We ran r2SCAN+D3(BJ) on triclinic Al1 Ga1 N1 P1 in P1, no. 1 and found that its density is 3.901 g/cm³, its mean nearest-neighbour distance is 2.044 Å, its unit-cell parameter a is 6.002 Å, its b is 6.004 Å, its c lattice constant is 6.127 Å and its ⟨dNN⟩ for Al is 1.977 Å.
When rhombohedral O2 Rb1 Tl1 in R-3m, no. 166 is calculated with GGA-PBEsol, the density is 8.023 g/cm³, the mean nearest-neighbour distance is 2.456 Å, the unit-cell parameter a is 3.484 Å, the c lattice constant is 19.01 Å and the avg. NN distance at the Tl site (6 neighbors) is 2.332 Å. When it is measured, a = 3.46, c = 19.1 Å (α-NaFeO2 type).
When cubic Cd1 O6 Sr2 Te1 in Fm-3m, no. 225 is calculated with HSE06, the density is 6.102 g/cm³, the mean nearest-neighbour distance is 2.134 Å, the unit-cell parameter a is 8.226 Å and the avg. NN distance at the Sr site (12 neighbors) is 2.912 Å.
We ran r²SCAN on NaAlH4 in Cmcm and found that its density is 1.141 g/cm³, its mean nearest-neighbour distance is 1.725 Å, its unit-cell parameter a is 7.024 Å, its b is 6.401 Å, its c lattice constant is 6.992 Å and its avg. NN distance at the Al site (4 neighbors) is 1.621 Å. Measurements on NaAlH4 (tetragonal, I41/a) find a density of 1.28 g/cm³.
We ran r²SCAN on cubic O2 Ti1 in Fd-3m, no. 227 and found that its density is 1.825 g/cm³, its mean nearest-neighbour distance is 1.807 Å, its unit-cell parameter a is 8.346 Å and its avg. NN distance at the Ti site (4 neighbors) is 1.807 Å. Experiment gives O2 Ti1 (rutile, P42/mnm) a density of 4.24 g/cm³ (specific gravity of mineral).
We ran r²SCAN on tetragonal Ge1 Si1 Y2 Zr2 in P4mm, no. 99 and found that its density is 5.535 g/cm³, its mean nearest-neighbour distance is 2.957 Å, its unit-cell parameter a is 4.190 Å, its c lattice constant is 7.875 Å and its avg. NN distance at the Zr site (8 neighbors) is 2.946 Å.
We ran r²SCAN on hexagonal Al1 Bi1 Cu1 in P6_3mc, no. 186 and found that its density is 7.694 g/cm³, its mean nearest-neighbour distance is 2.592 Å, its unit-cell parameter a is 4.251 Å, its c lattice constant is 8.260 Å and its avg. NN distance at the Al site (3 neighbors) is 2.509 Å.
We ran r²SCAN on BaPtH4 in Immm (remark: doubtful) and found that its density is 6.567 g/cm³.
We ran r²SCAN on Ru3Rh2Al5 in P2/m and found that its density is 8.091 g/cm³, its mean nearest-neighbour distance is 2.569 Å, its unit-cell parameter a is 6.664 Å, its b is 2.975 Å, its c lattice constant is 6.667 Å and its cell angle beta (conventional cell) is 90.06 degrees.
We ran r²SCAN on orthorhombic Ag2 Hg1 Se2 Si1 Te2 in Fmm2, no. 42 and found that its density is 6.179 g/cm³, its mean nearest-neighbour distance is 2.501 Å, its unit-cell parameter a is 8.635 Å, its b is 8.778 Å, its c lattice constant is 12.16 Å and its avg. NN distance at the Si site (4 neighbors) is 2.414 Å.
We ran HSE06 on cubic Bi4 Hf3 Rh4 Ti1 in P-43m, no. 215 and found that its density is 12.04 g/cm³, its mean nearest-neighbour distance is 2.727 Å, its unit-cell parameter a is 6.320 Å and its avg. NN distance at the Bi site (4 neighbors) is 2.737 Å.
When LaTiNi2Zn in I-4m2 is calculated with r²SCAN, the density is 7.087 g/cm³, the mean nearest-neighbour distance is 2.598 Å, the unit-cell parameter a is 3.943 Å, the c lattice constant is 11.14 Å and the avg. NN distance at the Ni site (5 neighbors) is 2.501 Å.
When tetragonal Au1 Ti1 Zr2 in P4/mmm, no. 123 is calculated with GGA-PBEsol, the density is 9.160 g/cm³, the mean nearest-neighbour distance is 2.970 Å, the unit-cell parameter a is 3.116 Å, the c lattice constant is 7.979 Å and the avg. NN distance at the Au site (12 neighbors) is 3.017 Å.
When Ga2Al4N3As3 in Pmm2 is calculated with r²SCAN, the density is 4.537 g/cm³, the mean nearest-neighbour distance is 2.119 Å, the unit-cell parameter a is 3.590 Å, the b is 3.614 Å, the c lattice constant is 14.50 Å and the avg. NN distance at the N site (4 neighbors) is 2.007 Å.
When tetragonal Cd2 Sn2 Sr1 in I4/mmm, no. 139 is calculated with GGA-PBEsol, the density is 6.616 g/cm³, the mean nearest-neighbour distance is 3.022 Å, the unit-cell parameter a is 4.707 Å, the c lattice constant is 12.46 Å and the avg. NN distance at the Sn site (5 neighbors) is 2.888 Å.
We ran HSE06 on rhombohedral As2 Hg1 Na2 Rb2 in R-3m, no. 166 and found that its density is 3.703 g/cm³, its mean nearest-neighbour distance is 2.958 Å, its unit-cell parameter a is 5.443 Å, its c lattice constant is 29.75 Å and its avg. NN distance at the Rb site (10 neighbors) is 3.686 Å.
We ran r²SCAN on trigonal C2 Mo1 Ta1 in P3m1, no. 156 and found that its density is 9.945 g/cm³, its mean nearest-neighbour distance is 2.071 Å, its unit-cell parameter a is 3.595 Å, its c lattice constant is 8.978 Å and its avg. NN distance at the Ta site (4 neighbors) is 2.092 Å.
When triclinic Cd1 Cu2 Ge1 S1 Se3 in P1, no. 1 is calculated with r²SCAN, the density is 5.410 g/cm³, the mean nearest-neighbour distance is 2.358 Å, the unit-cell parameter a is 5.610 Å, the b is 5.627 Å, the c lattice constant is 6.879 Å and the average nearest-neighbor distance around Se (CN = 4) is 2.476 Å.
We ran GGA-PBEsol on orthorhombic S1 Sb2 Se2 in Pnnm, no. 58 and found that its density is 5.504 g/cm³, its mean nearest-neighbour distance is 2.767 Å, its unit-cell parameter a is 5.716 Å, its b is 11.68 Å, its c lattice constant is 3.919 Å and its avg. NN distance at the Sb site (6 neighbors) is 2.803 Å.
When tetragonal Ba1 Se4 W1 in I4_1/a, no. 88 is calculated with r²SCAN, the density is 5.386 g/cm³, the mean nearest-neighbour distance is 2.493 Å, the unit-cell parameter a is 6.778 Å, the c lattice constant is 17.10 Å and the average Se-site bond length (first coordination sphere) is 2.318 Å.
We ran HSE06 on monoclinic Al3 As4 Ga1 In1 P1 in Cm, no. 8 and found that its density is 4.228 g/cm³, its mean nearest-neighbour distance is 2.444 Å, its unit-cell parameter a is 13.42 Å, its b is 4.045 Å, its c lattice constant is 9.919 Å and its cell angle beta (conventional cell) is 119.6 degrees.
When triclinic Au6 Cu2 Zn1 in P-1, no. 2 is calculated with GGA-PBEsol, the density is 16.46 g/cm³, the mean nearest-neighbour distance is 2.668 Å, the unit-cell parameter a is 4.029 Å, the b is 6.085 Å, the c lattice constant is 6.309 Å and the average nearest-neighbor distance around Cu (CN = 12) is 2.734 Å.
When trigonal S1 Tl2 in P-3m1, no. 164 is calculated with r²SCAN, the density is 7.659 g/cm³, the mean nearest-neighbour distance is 2.930 Å, the unit-cell parameter a is 4.180 Å, the c lattice constant is 6.315 Å and the avg. NN distance at the S site (6 neighbors) is 2.930 Å. Measurements on it find a = 4.05, c = 6.063 Å (diffraction). Measurements on S1 Tl2 (carlinite, R-3) find a density of 8.39 g/cm³ (single crystal).
We ran r²SCAN on half-Heusler ScPtSn and found that its density is 9.184 g/cm³, its mean nearest-neighbour distance is 2.762 Å, its unit-cell parameter a is 6.378 Å and its avg. NN distance at the Sc site (4 neighbors) is 2.762 Å.
When tetragonal Nb1 Ru3 in I4/mmm, no. 139 is calculated with r²SCAN, the density is 11.30 g/cm³, the mean nearest-neighbour distance is 2.729 Å, the unit-cell parameter a is 3.859 Å, the c lattice constant is 7.819 Å and the minimum distance from Ru to any other atom is 2.729 Å.
We ran r²SCAN on rhombohedral B3 Re1 in R-3m, no. 166 and found that its density is 10.02 g/cm³, its mean nearest-neighbour distance is 1.831 Å, its unit-cell parameter a is 5.167 Å, its c lattice constant is 9.403 Å and its avg. NN distance at the Re site (12 neighbors) is 2.329 Å.
We ran r²SCAN on orthorhombic Ge2 Mo3 Si4 in C222, no. 21 and found that its density is 7.256 g/cm³, its mean nearest-neighbour distance is 2.560 Å, its unit-cell parameter a is 4.665 Å, its b is 8.054 Å, its c lattice constant is 6.645 Å and its avg. NN distance at the Mo site (10 neighbors) is 2.652 Å.
When rhombohedral Mg1 Te5 Zn4 in R-3m, no. 166 is calculated with r²SCAN, the density is 6.366 g/cm³, the mean nearest-neighbour distance is 2.879 Å, the unit-cell parameter a is 4.074 Å, the c lattice constant is 50.30 Å and the avg. NN distance at the Te site (6 neighbors) is 2.889 Å.
When hcp K in P6_3/mmc, no. 194 is calculated with GGA-PBEsol, the density is 0.916 g/cm³, the mean nearest-neighbour distance is 4.606 Å, the unit-cell parameter a is 4.606 Å, the c lattice constant is 7.714 Å and the avg. NN distance at the K site (12 neighbors) is 4.646 Å. Experiment gives K (cubic, Im-3m) a density of 862 kg/m³ (298 K).
When hexagonal Ir5 Ni1 in P-6m2, no. 187 is calculated with r²SCAN, the density is 20.56 g/cm³, the mean nearest-neighbour distance is 2.635 Å, the unit-cell parameter a is 2.717 Å, the c lattice constant is 12.88 Å and the avg. NN distance at the Ir site (12 neighbors) is 2.698 Å.
We ran r²SCAN on La4O4TeS in Cmmm and found that its density is 6.091 g/cm³, its mean nearest-neighbour distance is 2.596 Å, its unit-cell parameter a is 5.737 Å, its b is 12.91 Å, its c lattice constant is 5.737 Å and its avg. NN distance at the La site (4 neighbors) is 2.372 Å.
When tetragonal Co1 Cu4 Mg2 Pt1 in I4/mmm, no. 139 is calculated with r²SCAN (remark: not the ground state), the density is 8.708 g/cm³, the mean nearest-neighbour distance is 2.649 Å, the unit-cell parameter a is 5.349 Å, the c lattice constant is 7.420 Å and the avg. NN distance at the Co site (12 neighbors) is 2.658 Å.